Calculated properties

Q: What does HSE06@PBE give for Ge2CO6 (C222) (on the lattice of Si2CO6)?
A: The calculated smallest direct gap is 6.009 eV.

Task: estimate the HSE06 result for an atomically thin sheet of ZrO2.
Answer: calculated smallest direct gap 6.683 eV

Task: estimate the r2SCAN+rVV10 result for Sn2Ge5Si5 (Pm, #6).
Answer: calculated smallest direct gap 0.196 eV

Q: What does PBE0 give for ordered Si0.5Ge0.5 (Amm2, #38)?
A: The calculated smallest direct gap is 1.803 eV.

Task: estimate the HSE06@PBE result for Mo2W2S5Se3 (Pm, #6).
Answer: calculated smallest direct gap 1.713 eV

Q: What does HSEsol give for 2H-AlN (biaxially strained by -1.6% in the (10-10) plane)?
A: The calculated smallest direct gap is 5.447 eV.
Experiment gives unstrained AlN (2H, P63mc) a band gap of 6.2 eV (direct).

Task: estimate the LDA result for ordered Cd0.5Hg0.5S (P-6m2, #187).
Answer: calculated smallest direct gap 0.180 eV

Task: estimate the PBE+D3 result for In3GaTe2S2 (P3m1).
Answer: calculated smallest direct gap 0.525 eV

Task: estimate the PBE result for HfTiO4 (P-4m2).
Answer: calculated smallest direct gap 2.416 eV

Task: estimate the PBE result for TiZrBa2O6 (P4mm, #99) (biaxially strained by -1.5% in the (110) plane).
Answer: calculated smallest direct gap 1.948 eV

Task: estimate the r2SCAN+rVV10 result for epsilon-FeSi (P213) (-2% biaxial strain in the (111) plane).
Answer: calculated smallest direct gap 0.302 eV
When unstrained FeSi (P213) is measured, the smallest direct gap is 0.08 eV (single crystal, 4.2 K, infrared reflectivity and THz spectroscopy).

Q: What does HSE06@PBE give for hexagonal ZnS (uniaxial strain ∥ [11-20]: +1.6%)?
A: The calculated smallest direct gap is 3.403 eV.
Measurements on unstrained ZnS (2H, P63mc) find a band gap of 3.91 eV (2 K, gap at Gamma).

Q: What does HSE06@PBE give for ordered CaBr1.5Cl0.5 (Pm, #6) (uniaxial strain ∥ [001]: +1.2%)?
A: The calculated smallest direct gap is 5.965 eV.

Q: What does HSE06@PBE give for a sheet of SnSb2Te4 (-1.5% biaxial strain in its plane)?
A: The calculated smallest direct gap is 0.949 eV.

Task: estimate the PBEsol0 result for AgReO4 (I41/a).
Answer: calculated smallest direct gap 4.697 eV

Task: estimate the HSE06@PBE result for HfSi2O6 (C222, #21) (uniaxial [010] strain of +2%, laterally clamped).
Answer: calculated smallest direct gap 6.777 eV

Task: estimate the PBE result for zinc-blende CdTe (uniaxial strain ∥ [111]: +2.4%).
Answer: calculated smallest direct gap 0.520 eV
Experimentally, unstrained CdTe (zinc blende, F-43m) has a band gap of 1.5 eV.

Task: estimate the GW (G₀W₀@LDA) result for half-Heusler BiFeNb.
Answer: calculated smallest direct gap 0.820 eV

Q: What does PBE+U give for CuK2Sb (Cmcm, #63)?
A: The calculated smallest direct gap is 1.401 eV.

Task: estimate the PBEsol+D3(BJ) result for GaBNAs (P-6m2, #187).
Answer: calculated smallest direct gap 0.677 eV

Task: estimate the PBEsol result for ilmenite-type MgSiO3.
Answer: calculated smallest direct gap 6.156 eV
Measurements on MgSiO3 (enstatite, Pbca) find a band gap of 8.8 eV (300 K, normal-incidence specular reflectance).

Q: What does HSE06@PBE give for WZrAg2O6 (R-3, #148)?
A: The calculated smallest direct gap is 3.352 eV.

Q: What does HSE06 give for ordered Sc0.75Al0.25N (Pmmm, #47)?
A: The calculated smallest direct gap is 1.344 eV.

Task: estimate the HSE06@PBE result for ordered In0.625Ga0.375P (C2, #5).
Answer: calculated smallest direct gap 0.923 eV

Q: What does PBE give for Sn3HfS6Se2 (Cm, #8) (lattice fixed to that of TiSn3S6Se2)?
A: The calculated smallest direct gap is 0.291 eV.

Q: What does GW (G₀W₀@PBE) give for Al4PAs2Sb (Pmm2)?
A: The calculated smallest direct gap is 1.411 eV.

Task: estimate the optB86b-vdW result for PbGeSeS3 (P1, #1) (lattice fixed to that of SnGeSeS3).
Answer: calculated smallest direct gap 0.646 eV

Task: estimate the r2SCAN+rVV10 result for PbSe (Cmcm, #63) (under an applied pressure of 4 GPa).
Answer: calculated smallest direct gap 0.953 eV
Measurements on PbSe (rocksalt, Fm-3m) at ambient pressure find a smallest direct gap of 0.29 eV (300 K, direct).

Task: estimate the AM05 result for PtCs2Cl6 (Fm-3m, #225) (uniaxial [001] strain of +1.5%, laterally clamped).
Answer: calculated smallest direct gap 1.967 eV
As measured, unstrained PtCs2Cl6 (Fm-3m) has an optical gap of 2.16 eV (powder).

Q: What does HSE06@PBE give for Zn2MgTe3 (P3m1, #156)?
A: The calculated smallest direct gap is 2.256 eV.

Q: What does HSE06 give for an atomically thin sheet of YSb3Te6?
A: The calculated smallest direct gap is 1.602 eV.

Q: What does LDA give for AlGa2ScIn2N6 (Cm, #8) (uniaxial strain ∥ [001]: +1%)?
A: The calculated smallest direct gap is 1.419 eV.